Calculated properties

Pt4SiGe3 in #6, under biaxial strain of +0.5% in the (100) plane | DFT (PBEsol) | longest Ge–neighbour distance in the first coordination sphere 2.989 angstrom | strain along the (100) plane normal -0.540 %
Ni2GaAs in #31, uniaxial [010] strain of +2% | r2SCAN meta-GGA | mean density of states in a window of roughly ±0.2 eV centred on EF 0.362 states/eV per atom
Li2NbBiO6 in #148, under biaxial strain of +2.25% in the (0001) plane | DFT (PBE) | electron effective mass m* 0.73 m_e
InAlSb2 in #115, at 8 GPa | PBE+SOC | theoretical E_gap 0.53 eV
Sr2HfRuO6 in #87, ε_biax = +2% in the (100) plane, all other strains zero | SevenNet-0 (machine-learned potential) | total energy per atom referenced to zero strain 11.41 meV/atom | mean in-plane stress σ∥ (positive = tensile) 6.610 GPa
NaTaSO2 in P4/mmm, +2% biaxial strain in the (110) plane, other dimensions held | MACE-MPA-0+D3(BJ) (machine-learned potential) | total energy per atom referenced to zero strain 11.29 meV/atom | mean in-plane stress σ∥ (positive = tensile) 5.528 GPa
Zn10SSe8Te in #8, ε_biax = -3% in the (001) plane, all other strains zero | PBE0@PBE | theoretical min. direct gap 2.815 eV
Sr2ZrFeO6 in #225 | DFT (PBE) | heat of formation -2.61 eV atom⁻¹
Ba2Mn7F18 in #2 | PBE+U | heat of formation -3.23 eV atom⁻¹
BiSbTe3, two-dimensional crystal, biaxially strained in plane by +3% | DFT (PBEsol) | electron effective mass m* 0.08 m_e
fluorite-type MgF2 in Fm-3m | DFT (PBEsol) (remark: without LO-TO splitting) | highest optical phonon frequency at Γ 397 cm^-1; vs experiment: MgF2 (rutile, P42/mnm): highest zone-centre phonon = 511.2 cm⁻¹ (single crystal, 300 K, Raman spectroscopy)
MoS2, two-dimensional crystal | DFT (PBE) (remark: without LO-TO splitting) | highest optical phonon frequency at Γ 458 cm^-1
Mg5Hg2SeTe6 in Imm2 | PET-MAD-S 1.6+D3(BJ) (machine-learned potential) | volume per atom 32.4 Å3/atom
HfSnS2Se2, two-dimensional crystal, biaxially strained in plane by +1.5% | DFT-LDA | electron work function 6.25 eV
Mg2Cd4ZnSe7 in #160 | PET-OMAD-S (machine-learned potential) | incompressibility 51 GPa
WMo in #11 | EAM (force field) | volume per atom 15.8 Å3/atom
Ta6AgAl in #200 | DFT (PBEsol) | mean density of states in a window of roughly ±0.2 eV centred on EF 1.359 states/eV per atom
ScPb2TaO6 in #38, under biaxial strain of +4.5% in the (100) plane | DFT (PBE) (remark: doubtful) | total energy per atom referenced to zero strain 19.43 meV/atom
Na2HCl in #166 | PET-MAD-S 1.6 (machine-learned potential) | Hill-averaged shear modulus GH 13.83 GPa | aggregate Young's modulus Y (VRH) 34.40 GPa | C11 41.34 GPa | C12 16.43 GPa | C13 10.84 GPa | C33 42.75 GPa
MgPb in P4/mmm, +1.2% biaxial strain in the (001) plane | PBE+D3(BJ) | theoretical E_gap 0.00 eV
cubic perovskite SrTiO3, uniaxial [110] strain of +1.2% | DFT (PBE) | harmonic average of the effective mass of holes over crystal directions 1.189 m_e | total energy per atom referenced to zero strain 1.402 meV/atom | longitudinal stress in uniaxial tension (+) or compression (−) 3.194 GPa
LaPdSn in #216 | MACE-MPA-0 (machine-learned potential) | heat of formation -0.85 eV atom⁻¹
CoFePt2Ni4 in #47, under biaxial strain of -0.8% in the (001) plane | DFT-LDA | cell parameter a 3.552 angstrom | unit-cell parameter b 3.559 angstrom | unit-cell parameter c 7.219 angstrom | density 13.46 g/cm3 | mean distance to the closest neighbouring atom 2.514 angstrom | shortest center-to-vertex distance in the Co coordination polyhedron 2.514 angstrom
Li12Au4SO11 in #38, uniaxial [010] strain of +0.75% | PBE0@PBE | theoretical min. direct gap 3.695 eV